Computed values

LaNbO₄ (P-4m2), constrained to the YNbO₄ lattice by HSEsol → calculated min. direct gap 2.546 eV; vs expt.: LaNbO4 (C2/c): optical gap = 4.35 eV (from a fit that allows for excitons, at an unstated temperature, by diffuse reflectance, on a powder)
Cl₂IK₃ (P-6m2), under 6 GPa pressure by DFT-PBE → calculated min. direct gap 3.589 eV
AlGa₂InO₆ (Cm), [010] axis strained uniaxially by +2% by HSE06@PBE → calculated min. direct gap 3.982 eV
Li4TiO4 (Cmcm), +1% uniaxial strain along [001] by DFT-PBE → calculated min. direct gap 4.659 eV